Calculated properties

As measured, Ni0.5Pt0.5 (alloy, Fm-3m) has an ordered moment of 0.28 μB (for Ni, magnetic diffuse neutron scattering). At the HSEsol level, L10 NiPt in P4/mmm shows a mean density of states in a window of roughly ±0.2 eV centred on EF of 0.365 states/eV per atom, a spin polarisation in the vicinity of the Fermi level of -39.54 % and a highest spin moment of any atom of 1.255 μ_B. At the HSE06 level, Mo3WN2 in Pmm2 (+2% uniaxial strain along [001]) shows a mean density of states in a window of roughly ±0.2 eV centred on EF of 0.286 states/eV per atom, a strain-induced change in total energy of 6.988 meV atom⁻¹ and a uniaxial normal stress (compression negative) of 9.312 GPa. At the r²SCAN level, intermetallic Nb4Au in #87 shows a mean density of states in a window of roughly ±0.2 eV centred on EF of 0.898 states/eV per atom. According to HSE06, the hafnium vanadium carbide HfV2C2 in #71 has a mean density of states in a window of roughly ±0.2 eV centred on EF of 0.262 states/eV per atom, a shear modulus (VRH average) of 161.2 GPa, an aggregate Young's modulus Y (VRH) of 388.7 GPa, a Poisson's ratio from the Hill-averaged bulk and shear moduli of 0.205, a polycrystalline longitudinal elastic wave velocity vl of 7.141 km s⁻¹ and a vt (polycrystal) of 4.349 km s⁻¹. According to optB88-vdW, intermetallic HgCu4 in #87 (+2% uniaxial strain along [110], other dimensions held) has a mean density of states in a window of roughly ±0.2 eV centred on EF of 0.276 states/eV per atom. At the TPSS level, the titanium niobium silicide TiNbSi2 in #26 shows a mean density of states in a window of roughly ±0.2 eV centred on EF of 0.554 states/eV per atom. At the r2SCAN+SOC level, intermetallic Sr2Ag3In in #8 shows a mean density of states in a window of roughly ±0.2 eV centred on EF of 0.570 states/eV per atom. According to PBEsol, Hf3TaN4 in Pmm2 (+2.25% uniaxial strain along [100]) has a mean density of states in a window of roughly ±0.2 eV centred on EF of 0.304 states/eV per atom, a strain-induced change in total energy of 8.511 meV atom⁻¹ and a uniaxial normal stress (compression negative) of 10.67 GPa.